Computed values

PBEsol run on GaAlP₂ [P-4m2, No. 115], (110) biaxial strain, ε = +3.6% finished: volume = 21.0 Å3/atom
PBEsol run on chalcopyrite silver aluminum diselenide finished: mass per unit volume = 5.048 g/cc, average nearest-neighbor distance = 2.455 Å, a-axis length = 5.908 Å, cell parameter along the c axis = 11.04 Å, average nearest-neighbor distance at the 4-coordinate Se site = 2.507 Å; vs expt.: density = 5.07 g/cm³ (chalcopyrite, X-ray), a = 5.96, c = 10.76 Å (chalcopyrite, 298 K)
AM05 run on 3C-gallium(III) phosphide, (001) biaxial strain, ε = +1.6% finished: directional harmonic mean hole mass ⟨1/mh*⟩⁻¹ = 0.200 mₑ, E(ε) − E(0) = 4.178 meV atom⁻¹, average of the two in-plane principal stresses (tension taken as positive) = 2.158 GPa; vs expt.: unstrained GaP (sphalerite, F-43m): hole mass = 0.67 m_e
HSE06 run on InAl2NAs2 [I-4m2], +2% biaxial strain in the (001) plane finished: theoretical band-gap energy = 0.61 eV
PBEsol run on Mo [Im-3m], at 2.5 GPa finished: electronic density of states near the Fermi level (within about 0.2 eV) = 0.617 states/eV per atom, Fermi velocity averaged over the Fermi surface = 8.066 10⁵ m/s, polycrystalline shear modulus in the Voigt-Reuss-Hill approximation = 128.6 GPa, Young's modulus (Voigt–Reuss–Hill average) = 336.4 GPa, elastic stiffness coefficient c11 = 510.8 GPa, elastic stiffness coefficient c12 = 182.9 GPa; vs expt.: Mo (Im-3m) at ambient pressure: Young's modulus = 331 GPa (wire), C11 = 463.7 GPa (single crystal, 273 K), C12 = 176 GPa (single crystal, 293 K, ultrasonic); Mo (bcc, Im-3m) at ambient pressure: shear modulus = 125.6 GPa (polycrystal, 298 K)
PBE run on Nb₂CAs MAX phase [P6₃/mmc, No. 194] finished: volume = 14.4 Å3/atom
MACE-MPA-0 (machine-learned potential) run on Ta₂VWC₂ [P3m1, No. 156] finished: polycrystalline shear modulus in the Voigt-Reuss-Hill approximation = 125.4 GPa, Young's modulus (Voigt–Reuss–Hill average) = 328.0 GPa, elastic stiffness coefficient c11 = 489.2 GPa, elastic stiffness coefficient c12 = 183.3 GPa, elastic stiffness coefficient c13 = 179.4 GPa, elastic stiffness coefficient c33 = 498.4 GPa
PBE run on sulvanite Cu3NbSe4 [P-43m] finished: CBM effective mass = 1.09 mₑ
PBEsol run on wurtzite ZnO [P63mc], +1.2% biaxial strain in the (0001) plane finished: B0 = 139 GPa; vs expt.: unstrained ZnO (wurtzite (B4), P63mc): bulk modulus = 144 GPa (ultrasonic pulse technique)
rev-vdW-DF2 run on BN [P-6m2] finished: polycrystalline shear modulus in the Voigt-Reuss-Hill approximation = 95.18 GPa, Young's modulus (Voigt–Reuss–Hill average) = 232.3 GPa, elastic stiffness coefficient c11 = 882.2 GPa, elastic stiffness coefficient c12 = 199.7 GPa, elastic stiffness coefficient c13 = -0.49 GPa; vs expt.: BN (cubic (c-BN), F-43m): shear modulus = 405 GPa; BN (hexagonal, P63/mmc): Young's modulus = 33.8 GPa (ceramic, 298 K, hot-pressed, perpendicular to pressing direction)
HSE06 run on LiI (lithium iodide) [P6₃mc, No. 186] finished: theoretical band-gap energy = 5.15 eV; vs expt.: LiI (P63mc): optical gap = 6.12 eV (film, exciton spectrum)
HSE06@PBE run on wurtzite SiGe [P63mc], -0.8% biaxial strain in the (0001) plane finished: theoretical min. direct gap = 1.228 eV